DFT results

Cu₆SnWSe₈ (F4̄3m)
functional: CAM-B3LYP
theoretical largest energy gap near the Fermi level: 3.714 eV
theoretical electronic gap between occupied and empty levels: 3.714 eV

SrSnO3 (Imma), Ir substituting for Sr, 1 in 8
functional: r2SCAN meta-GGA
theoretical largest energy gap near the Fermi level: 0.701 eV
theoretical electronic gap between occupied and empty levels: 0.701 eV
measured: undoped SrSnO3 (Pnma): band gap = 4.0 eV (approximate value)

Cd₅ZnO₆ (C2/m), Bi incorporated on the Cd sublattice (site 2 of 3), 5% Bi-doped
functional: r2SCAN meta-GGA
theoretical largest energy gap near the Fermi level: 0.852 eV
theoretical electronic gap between occupied and empty levels: 0.000 eV
measured: Cd5ZnO6 (alloy, Fm-3m): band gap = 1.09 eV (film, ARPES)

GaAlN₂ (Cm)
functional: DFT-LDA
theoretical largest energy gap near the Fermi level: 2.960 eV
theoretical electronic gap between occupied and empty levels: 2.960 eV